## monoclinic NiAgSe3 (space group C2/m), (0 1 0)-oriented surface, 5.8 Å thick film
DFT-PBEsol results
calculated E_g: 0.00 eV

## monoclinic Ba2CaB2S6 (space group C2/m)
DFT-r2SCAN results
atomic volume: 24.2 Å^3/atom

## Pb7S5Se2 (space group P-1), (010) surface, 8.5 Å film
HISS results
valence band maximum below the vacuum level: 4.92 eV

## trigonal Mo4SSe2Te5 (space group P3m1), neutral interstitial fluorine (F_i), 36-atom simulation cell, with respect to the elemental phases
r2SCAN+rVV10 results
formation enthalpy: -0.77 eV

## triclinic TaW (space group P-1), neutral interstitial nitrogen (N_i), supercell size: 32 atoms
r2SCAN+SOC results
DOS within ~0.4 eV of E_F: 0.583 states/eV per atom

## 2H-WS2 (space group P63/mmc)
r2SCAN+D3(BJ) results
lattice parameter a: 3.169 Å
c: 12.40 Å
ρ: 7.640 g/cm3
mean nearest-neighbour (NN) spacing: 2.405 Å
average layer spacing d_avg: 6.198 Å
measured: a = 3.154 Å (2H), density 7.5 g/cm³ (C7)

## Fe5Pt3Ni2 (space group P4/mmm), Pd substituting for Ni, 12.5% Pd
DFT-PBEsol results
DOS within ~0.4 eV of E_F: 0.820 states/eV per atom
spin polarisation of the electronic states near the Fermi level: -39.60 %
net magnetic moment of the simulation cell (spin only): 64.01 Bohr magnetons
max. atomic spin moment m_s: 2.838 Bohr magnetons

## monoclinic Ag4TeSe3S2 (space group Cm)
BEEF-vdW results
DOS within ~0.4 eV of E_F: 0.484 states/eV per atom

## Ti3Ta2Al2C3 (space group R3m)
DFT-HSE06 results
DOS within ~0.4 eV of E_F: 0.257 states/eV per atom

## orthorhombic YScInN3 (space group Pmmn), (0 1 0)-oriented surface, 11.8 Å thick film
DFT-HSE06 results
valence band maximum below the vacuum level: 4.27 eV

## rhombohedral Ge4SSeTe2 (space group R3m)
DFT-HSE06 results
calculated widest band gap in the vicinity of the Fermi level: 0.571 eV
calculated E_gap (HOMO-LUMO): 0.571 eV

## rhombohedral CsBiSTe (space group R3m)
DFT (LDA) results
remark: doubtful: it includes the strain energy of another functional's geometry
formation energy from the elements: -0.74 eV/atom

## orthorhombic In3GaAs4 (space group Amm2)
DFT-HSE06 results
calculated widest band gap in the vicinity of the Fermi level: 0.485 eV
calculated E_gap (HOMO-LUMO): 0.485 eV
measured: In3GaAs4 (alloy, F-43m): band gap 0.57 eV (13 K, photoluminescence)

## cubic Laves phase NbCo2, titanium substitutional on cobalt (Ti_Co), 1 of 16 replaced
BEEF-vdW results
energy of substitution: -0.40 eV

## rhombohedral zinc metasilicate (ZnSiO3) (space group R3m), (11-20)-oriented surface, 11.0 Å thick film
PBEsol+D3(BJ) results
remark: doubtful: it includes the strain energy of another functional's geometry
γ_surf: 0.63 J/m2

## Ba3IrO7 (space group P4/mbm), (100) surface, 3.9 Å film
DFT-PBEsol results
workfunction: 4.50 eV

## anti-K2NiF4-type K4OBr2, (1 0 0)-oriented surface, 10.2 Å thick film
PBEsol+D3 results
remark: doubtful: it includes the strain energy of another functional's geometry
γ_surf: 0.36 J/m2

## TiCrN (space group P4/nmm)
r2SCAN-L results
DOS within ~0.4 eV of E_F: 0.546 states/eV per atom

## ScRu4Sn6 (space group I-42m), (100) surface, 10.2 Å film
BEEF-vdW results
DOS within ~0.2 eV of E_F: 0.655 states/eV per atom

## TiAl3-type Pd3In, gallium substitutional on indium (Ga_In), 1 of 8 replaced
DFT-r2SCAN results
remark: doubtful: the average over energy may be far from the value at the Fermi level itself, and can even change the other way
DOS within ~0.4 eV of E_F: 0.475 states/eV per atom

## Bi2O2BrI (space group P4mm), sheet, 1 layer
DFT-r2SCAN results
calculated direct band gap: 2.426 eV

## hexagonal Hf4BiAsP2 (space group P-6m2), (11-20)-oriented surface, 7.5 Å thick film
DFT-HSE06 results
remark: doubtful: it includes the strain energy of another functional's geometry
γ_surf: 1.65 J/m2

## orthorhombic Zr3MoSi2 (space group Pmc21), neutral zirconium-site vacancy (V_Zr) (site 3 of 3), supercell size: 24 atoms
DFT-r2SCAN results
mean outward NN displacement Δr around the defect: -0.048 Å
maximum atomic displacement in the host lattice: 0.306 Å

## Fe2TlS2 (space group I4/mmm), (100) surface, 7.3 Å film
DFT (LDA) results
remark: doubtful: it includes the strain energy of another functional's geometry
γ_surf: 1.19 J/m2

## Ag2HfS2Se (space group C2/m)
DFT-HSE06 results
lattice parameter a: 19.59 Å
cell length b: 3.848 Å
c: 7.378 Å
ρ: 6.418 g/cm3
mean nearest-neighbour (NN) spacing: 2.474 Å
interaxial angle β in the conventional cell: 90.82 deg

## orthorhombic Sc6MnGa5 (space group Immm)
SevenNet-l3i5 (machine-learned potential) results
remark: without LO-TO splitting
maximum zone-center phonon frequency (no LO-TO splitting): 231 cm⁻¹

## La2Pd3AuSb4 (space group C222), As substituting for Sb (site 2 of 3), 1 in 12
DFT-r2SCAN results
c: 10.37 Å
average bond length at the dopant site (4 nearest neighbors): 2.558 Å
change in cell volume per atom: -1.141 %

## In3As2Sb (space group Cmc21), (010) surface, 11.4 Å film
DFT-r2SCAN results
γ_surf: 0.47 J/m2

## orthorhombic PdAu5Cu4 (space group Cmmm)
SevenNet-0 (machine-learned potential) results
Debye temperature from elastic constants: 174.7 K

## L12 PdCu3 (space group Pm-3m)
DFT-r2SCAN results
lattice parameter a: 3.672 Å
measured: a = 3.7 Å (L1_2 (AuCu3 type), composition approximate)

## orthorhombic In5Al3Sb8 (space group Amm2), selenium substitutional on antimony (Se_Sb) (site 4 of 6), 1 of 16 replaced
DFT-r2SCAN results
energy of substitution: -0.08 eV

## monoclinic Pd8SbSe2 (space group C2/m), (1 0 0)-oriented surface, 7.0 Å thick film
PET-MAD-S 1.6 (machine-learned potential) results
γ_surf: 0.69 J/m2